benitoite-type KMgP3O9: theory against experiment

Volume. Measurements give 13.19 Å³/atom (diffraction). Calculations give 13.32 Å³/atom with r²SCAN and 13.12 Å³/atom with r²SCAN0.